First-principles data

MoFe4Sb4 [I4/m] by DFT (r2SCAN) → incompressibility 66 GPa
Gd4Mn3O12 [P-1] by DFT (r2SCAN) → volume per atom 11 Å³ per atom
CoPt2 [P6_3mc] by DFT (r2SCAN) → volumetric mass density 17.52 g cm⁻³, energy relative to competing phases 49 meV/atom, E_coh per atom 5.47 eV/atom, N(E_F) 0.82 per eV per atom
TlIn3Ga4N8 [P-4] by DFT (r2SCAN) → rigidity modulus 76 GPa, Young's modulus E 197 GPa
Ti4C3As [P6_3/mmc] by DFT (r2SCAN) → incompressibility 214 GPa
Mg6V2O9 [P-31m] by r2SCAN+U → volume per atom 10 Å³ per atom
GaAl8N9 [P3m1] by DFT (r2SCAN) → rigidity modulus 130 GPa, Young's modulus E 324 GPa
Ac5InAs4 [Cmcm] by r2SCAN+rVV10 → volumetric mass density 7.63 g cm⁻³, energy relative to competing phases 13 meV/atom, E_coh per atom 4.94 eV/atom, N(E_F) 0.26 per eV per atom
Ca10Bi4O3 [I4/mmm] by r2SCAN+rVV10 → incompressibility 49 GPa
MoSiN3H [R3m] by r2SCAN+D4 → volumetric mass density 4.83 g cm⁻³, energy relative to competing phases -9 meV/atom
NaHf2Ta4Bi2 [I4/mmm] by DFT (r2SCAN) → volume per atom 22 Å³ per atom
Nb6Tc7Al [R-3] by DFT (r2SCAN) → volume per atom 16 Å³ per atom
Co4Pt4Cu [C2/m] by DFT (r2SCAN) → incompressibility 215 GPa
ThPt5Si [P4/mmm] by DFT (r2SCAN) → volumetric mass density 16.85 g cm⁻³, energy relative to competing phases 21 meV/atom, E_coh per atom 6.54 eV/atom, N(E_F) 0.27 per eV per atom
LiAu2 [Cmcm] by DFT (r2SCAN) → volumetric mass density 13.77 g cm⁻³, energy relative to competing phases 1 meV/atom, E_coh per atom 3.23 eV/atom, N(E_F) 0.21 per eV per atom
Ag3TaTe4 [P-43m] by HSE06 with spin-orbit coupling → calculated E_gap 1.8 eV
Bi12Te17 [C2/m] by r2SCAN+rVV10 → volume per atom 43 Å³ per atom
LaSb3O9 [P2_1/m] by DFT (r2SCAN) → volume per atom 13 Å³ per atom [experiment: volume = 13.25 Å³/atom (293 K, diffraction)]
Th7Co4Ge3Si6 [P-6] by DFT (r2SCAN) → incompressibility 119 GPa
NbVO5(001) slab [P4/n], slab: large by the study of adsorption in HSE06+D4 (starting from r2SCAN+rVV10's structures) → ΔE_H* (HSE06+D4) -0.60 eV
La4Au9Ga24 [C2/m] by DFT-PBEsol → volumetric mass density 9.54 g cm⁻³, energy relative to competing phases 57 meV/atom, N(E_F) 0.38 per eV per atom
Na2SiP2 [Ibam] by hybrid DFT (HSE06) → calculated minimum direct band gap 2.05 eV, volumetric mass density 2.06 g cm⁻³, energy relative to competing phases -49 meV/atom
LiMg4Zn2AlO8(110) slab [I4/mmm] by r2SCAN+rVV10 → surface energy γ 1.2 J/m2
Cs3Al12O5N9 [P-42m] by hybrid DFT (HSE06) → calculated E_gap 0.0 eV